DFT results

crystal & symmetry & case & functional & remark & result & measured \\
\hline
In4NP2Sb & P-4m2, tetragonal & - & LDA & - & average volume per atom 24.0 Å3/atom & - \\
Y4N3 & I4/mmm, tetragonal & - & GGA-PBEsol & - & e-ph resistivity at 300 K (I ∥ ab) 20.32 μΩ cm; phonon-limited resistivity along the c axis at 300 K 34.94 μΩ cm; e-ph coupling constant 0.298; 300 K electron mean free path 8.676 nm & - \\
BaMg4Ga2Si & P4/mmm, tetragonal & - & HSE & without LO-TO splitting & highest phonon wavenumber at q = 0 (without LO–TO splitting) 284 cm⁻¹ & - \\
Ba2CaZn3O3S3 & R3 & - & r2SCAN+D3(BJ)-ATM & - & hole eff. mass (directional harmonic avg.) 0.535 m_e; highest zone-center phonon frequency of the computed cell 550.1 cm⁻¹; energy of mixing ΔE_mix (reference states: BaZnOS and CaZnOS, both in space group P3m1) -5.347 meV per atom & - \\
caesium bismuth bromide perovskite & - & -1.5% biaxial strain in the (0001) plane & GGA-PBEsol & - & strain energy 1.185 meV per atom; mean in-plane stress σ∥ (positive = tensile) -0.348 GPa & - \\
Sc6YInO12 & R-3, rhombohedral & - & HSE06+BSE & - & binding energy E_bind of the lowest momentum-direct exciton 0.801 eV; lowest bright exciton energy 5.314 eV; refractive index at λ = 589 nm from the Bethe–Salpeter equation 2.097 & - \\
TaPd2Al & P4/mmm & +1% biaxial strain in the (001) plane & GGA-PBEsol & - & lowest zone-center optical phonon frequency (negative if imaginary) 117.3 cm⁻¹ & - \\
NiGaP & F-43m, cubic & on the lattice of NiAlP & r²SCAN & without LO-TO splitting & highest phonon wavenumber at q = 0 (without LO–TO splitting) 253 cm⁻¹ & - \\
SrMgZrPt2 & I-4m2, tetragonal & - & r²SCAN & - & N(E) within ~0.2 eV of EF 0.727 states/eV per atom; isotropically averaged Drude plasma energy 3.251 eV; ħω_p,ab 3.332 eV; ωp ∥ c 3.081 eV; direction-averaged ρλ 17.85 10⁻¹⁶ Ω m²; ρλ perpendicular to the c-axis 16.78 10⁻¹⁶ Ω m² & - \\
SrCaAlTaO6 & F-43m & - & MGGAC & - & CBM effective mass 0.84 m_e & - \\
Ca2SrMg & Cmmm, orthorhombic & - & GGA-PBEsol & - & N(E) within ~0.4 eV of EF 1.125 states/eV per atom; highest zone-center phonon frequency of the computed cell 191.0 cm⁻¹ & - \\
VNb3C2N2 & P3m1 & - & r²SCAN & - & N(E) within ~0.2 eV of EF 0.576 states/eV per atom & - \\
AlIn3O4F4 & P3m1 & - & r²SCAN & - & CBM effective mass 0.34 m_e & - \\
ordered Ag3Ta0.5Nb0.5S4 & P-4m2, tetragonal & - & r2SCAN+D3(BJ) & - & calculated Eg 1.91 eV & - \\
MoPt2-type WPt2 & - & +3% biaxial strain in the (001) plane, other dimensions held & r²SCAN & - & average nearest-neighbor distance 2.743 Å; distance from platinum to the closest atom in its first coordination shell 2.720 Å; longest Pt bond length in the first coordination shell 2.869 Å & - \\
NaKSe & F-43m, cubic & - & GGA-PBEsol & - & average volume per atom 31.8 Å3/atom & NaKSe (Pnma): volume 28.00 Å³/atom (diffraction) \\
Hg3Mg3Se5Te & P3m1, trigonal & - & TASK & - & hole eff. mass (directional harmonic avg.) 0.338 m_e & - \\
ordered SnS0.4Se0.4Te0.2 & R3m, rhombohedral & +2.4% biaxial strain in the (10-10) plane & HSE & doubtful: the cells may differ in a second way, such as a distortion that only some of them made, so their differences needn't come from the stated change & calculated Eg 0.16 eV & - \\
W3Zn2CdIn6 & Fmmm, orthorhombic & on the lattice of W3Zn2CdAl6 & HSE & - & N(E) within ~0.4 eV of EF 0.082 states/eV per atom & - \\
GeCl4 & C2/c & at 3 GPa & HSE06+D3(BJ) & - & calculated smallest direct gap 5.518 eV & - \\
BaAg2SiS4 & I-42m, tetragonal & - & optB88-vdW & - & highest zone-center phonon frequency of the computed cell 488.3 cm⁻¹ & - \\
ZrIr2Pt & P4/mmm, tetragonal & - & PET-OMat-S (machine-learned potential) & - & B0 246 GPa & - \\
CuGaI4 & I-4, tetragonal & at 2 GPa & HSE & - & change in cell volume -16.53 % & - \\
TaPt & Cmcm, orthorhombic & +3% biaxial strain in the (010) plane, other dimensions held & optB86b-vdW & - & N(E) within ~0.2 eV of EF 0.879 states/eV per atom; Fermi velocity averaged over the Fermi surface 3.091 10⁵ m/s & - \\